DFT results

compound  space group  case  method  V/N [Å³ per atom]  measured
Co2 Li1 Sb1 Se4  I-42m, no. 121  under biaxial strain of -1% in the (001) plane  PET-OMAD-S (machine-learned potential)  21.7  -
C2 Ge6 Si7 Sn1  R3m, no. 160  under biaxial strain of -1.6% in the (0001) plane  BEEF-vdW  19.4  -
Ba4 Ga1  I4/m, no. 87  -  TM  48.2  -
CoNiIn12  I4/mmm  -  PET-OMat-S (machine-learned potential)  24.1  -
silicon dioxide (SiO2)  P2_12_12_1, no. 19  under biaxial strain of +0.5% in the (001) plane  Tersoff (force field)  15.4  unstrained SiO2 (P212121): volume = 15.57 Å³/atom (diffraction)
Ru8 V1  I4/mmm, no. 139  -  PET-OMat-S (machine-learned potential)  13.8  -
Au3 S3 Te1 V1  R3m, no. 160  -  OFR2  25.2  -
Ga3PAs2  Immm  -  rVV10  19.6  -
Au1 Ba1 Ga1 Zn2  I4mm, no. 107  -  PBEsol+D3(BJ)  20.8  -
Fe13 Ge3  Pm-3m, no. 221  under biaxial strain of +0.75% in the (001) plane  MACE-MPA-0 (machine-learned potential)  12.1  -
Co1 Ir4 Lu1  Cmmm, no. 65  at 10 GPa  PET-OMat-S (machine-learned potential)  15.6  -
germania (GeO2)  P6_322, no. 182  -  WC  17.3  GeO2 (P42/mnm): volume = 9.22 Å³/atom (diffraction)
Cu2 Hg1 S1 Se3 Sn1  Cm, no. 8  ε_[001] = -1%, uniaxial  DFT-r2SCAN  23.8  -
tungsten diselenide (WSe2)  P-6m2, no. 187  under biaxial strain of -1.5% in the (0001) plane  r²SCAN+D3(BJ)  20.6  unstrained WSe2 (P63/mmc): volume = 20.26 Å³/atom (diffraction)
C4H10Cl2N6O4Zn  P21/c  -  BEEF-vdW  11.1  volume = 10.23 Å³/atom (diffraction)
In2 Nb1 O8 V1  P2, no. 3  -  DFT-PBEsol  11.5  -
Ga4 Hf1 Ti2  Immm, no. 71  at 16 GPa  DFT-r2SCAN  14.8  -
Ag1 O7 S2 Ta1  Cmcm, no. 63  -  r²SCAN+D3(BJ)  13.5  -
Co1 H6 Rb3  Fm-3m, no. 225  -  AM05  15.5  -
Cd4 La3 Pd4  Immm, no. 71  -  DFT-r2SCAN  23.1  -
Ag5 Al2  I4/mmm, no. 139  -  HSE03  16.8  -
rhombohedral ScCuO2  -  under biaxial strain of +4.5% in the (11-20) plane  PET-MAD-S 1.6 (machine-learned potential)  13.5  unstrained ScCuO2 (R-3m): volume = 12.75 Å³/atom (diffraction)
C2 Ge5 Si5  Cm, no. 8  ε_[010] = +0.8%, uniaxial  DFT-r2SCAN  17.7  -
C2 Ge2 Si3 Sn1  Cm, no. 8  -  DFT-r2SCAN  16.1  -